Calculated properties

HSEsol gives rhombohedral O6 Pb1 Sc2 Sn1 (R-3, rhombohedral) a calculated bandgap energy of 4.37 eV. PET-OMAD-S (machine-learned potential) predicts that hexagonal Al1 C2 W3 (P63/mmc, hexagonal) (+2.25% [11-20]/[0001] shear strain) has an E(ε) − E(0) of 2.279 meV/atom and a τ of 2.650 GPa. r2SCAN+D3(BJ) gives tetragonal Cd1 O2 Sn1 (P4mm, tetragonal) a conduction-band effective mass of 0.34 m_e. PBEsol predicts that Bi2MnGeTe5 (P3m1) (remark: doubtful) has a conduction-band effective mass of 0.21 m_e. HSE06@PBE gives rhombohedral ordered Mg0.5Cd0.5SnO3 (R3, rhombohedral) (10 GPa) a calculated bandgap energy of 3.65 eV. PBE predicts that cubic Pt1 Si1 Ti1 (F-43m, cubic) (remark: without LO-TO splitting) has an ω_max(Γ) of 282 1/cm. r2SCAN predicts that MoSeTe (P63mc) has a conduction-band effective mass of 0.50 m_e. PET-OMat-S (machine-learned potential) predicts that Sc3AlGe (Pm-3m) has a softest optical mode frequency at q = 0 (negative if unstable) of -31.85 1/cm. AM05 predicts that cubic Mn4 Ni3 Pd1 (Im-3m, cubic) (using the Mn4Zn3Pd cell parameters) has a net magnetization of 0.00 μB per atom. r2SCAN gives C11Si (Cm) a calculated lowest direct band-gap energy E_dir of 2.838 eV. PBEsol gives trigonal Al2 As2 Ga1 P1 (P3m1, trigonal) ((0001) plane strained biaxially by +2%) a unit cell dimension a of 4.041 Å, a unit-cell parameter c of 9.610 Å, a volumetric mass density of 3.721 g/cm³, a nearest-neighbor distance averaged over all atoms of 2.425 Å, a shortest P–X distance (X in the first shell) of 2.368 Å and a d_max from P to its first coordination shell of 2.436 Å. PBEsol gives a nanosheet of Hf1 Se4 Ta1 (uniaxially strained in-plane by +1%, normal to a shortest lattice vector) an electronic DOS in a window of about ±0.2 eV centered on the Fermi energy of 0.374 states/eV per atom. PBE predicts that hexagonal Cu5 Ta1 (P6322, hexagonal) (remark: doubtful: the average over energy may be far from the value at the Fermi level itself, and can even change the other way) has an electronic DOS in a window of about ±0.4 eV centered on the Fermi energy of 0.564 states/eV per atom. PBEsol+D3(BJ) gives trigonal Bi5 Ga1 Se4 Te5 (P3m1, trigonal) (remark: doubtful: it includes the strain energy of another functional's geometry) a ΔH_f of -0.22 eV/atom. vdW-DF-cx gives monoclinic Hg1 N1 Se3 (C2/m, monoclinic) a calculated bandgap energy of 0.00 eV. PBEsol predicts that rhombohedral Cd2 I1 P1 (R3m, rhombohedral) (under uniaxial strain of +3% in the [1-100] direction) has an E(ε) − E(0) of 4.078 meV/atom and a uniaxial stress (tension positive) of 1.504 GPa. r2SCAN gives trigonal platinum ditelluride (PtTe2) (P-3m1, trigonal) an electronic DOS in a window of about ±0.2 eV centered on the Fermi energy of 0.394 states/eV per atom and an average electron speed at the Fermi level of 5.945 10⁵ m/s. r2SCAN+rVV10 gives hexagonal Nb2 Sc1 (P63/mmc, hexagonal) an electronic DOS in a window of about ±0.2 eV centered on the Fermi energy of 1.043 states/eV per atom. Experiment gives Cs2ZrCl6 (Fm-3m) a volume of 31.50 Å³/atom (diffraction). revTPSS predicts that vacancy-ordered double perovskite cesium zirconium chloride has an average volume per atom of 33.5 Å³/atom. PBEsol gives rhombohedral ordered Cs0.5Li0.5Ta0.5Nb0.5O3 (R3m, rhombohedral) an average volume per atom of 13.4 Å³/atom. As measured, In3 Ni2 (P-3m1) at ambient pressure has a volume of 17.65 Å³/atom (diffraction). LDA predicts that trigonal In3 Ni2 (P-3m1, trigonal) (3 GPa) has an average volume per atom of 16.5 Å³/atom. PBE predicts that tetragonal ordered Hf0.5Zr0.5N (P4/mmm, tetragonal) ((001) plane strained biaxially by +1%) has an electronic DOS in a window of about ±0.2 eV centered on the Fermi energy of 0.317 states/eV per atom, an average electron speed at the Fermi level of 10.03 10⁵ m/s, an E(ε) − E(0) of 4.536 meV/atom and an average in-plane stress (tensile positive) of 6.010 GPa. SevenNet-l3i5+D3(BJ) (machine-learned potential) gives tetragonal ordered Sc0.5In0.5N (P4/mmm, tetragonal) a K_0 of 189 GPa. PBE gives HfZrO4 (Pmmn) a unit cell dimension a of 3.612 Å, a unit-cell parameter b of 3.613 Å, a unit-cell parameter c of 10.55 Å, a volumetric mass density of 8.052 g/cm³ and a nearest-neighbor distance averaged over all atoms of 2.073 Å. r2SCAN+rVV10 predicts that strontiofluorite (strontium fluoride) has a calculated lowest direct band-gap energy E_dir of 7.590 eV. PBEsol predicts that tetragonal Ca1 Fe1 Mn1 P2 (I-4m2, tetragonal) ((001) plane strained biaxially by +2%) has a unit cell dimension a of 3.899 Å, a unit-cell parameter c of 9.490 Å, a volumetric mass density of 4.898 g/cm³, a nearest-neighbor distance averaged over all atoms of 2.379 Å, a shortest P–X distance (X in the first shell) of 2.207 Å and a d_max from P to its first coordination shell of 2.207 Å. Experiment gives BaMnO3 (P63cm) an ordered moment of 1.31 μB (for Mn, at 1.7 K, by neutron diffraction, on a powder). LDA+U predicts that 4H-BaMnO3 (P63/mmc) (remark: not the ground state) has a highest spin magnetic moment among all atomic sites of 2.867 μB. PET-MAD-S 1.6+D3(BJ) (machine-learned potential) gives HfZrS2Se2 (P3m1) (+2.4% biaxial strain in the (0001) plane) an average volume per atom of 24.7 Å³/atom. Experimentally, NaNbO3 (Pbcm) has a band gap of 3.4 eV (photoconductivity). PBEsol gives tetragonal sodium niobate (P4/mbm, tetragonal) a calculated bandgap energy of 1.66 eV. PBEsol gives orthorhombic Mo1 N3 W2 (Amm2, orthorhombic) ((001) plane strained biaxially by +1%) an average volume per atom of 10.2 Å³/atom. PBE+D3(BJ) gives hexagonal Cl1 La1 Te1 (P63mc, hexagonal) a K_0 of 43 GPa. PBE gives cubic SrZrO3 (Pm-3m) a calculated bandgap energy of 3.33 eV.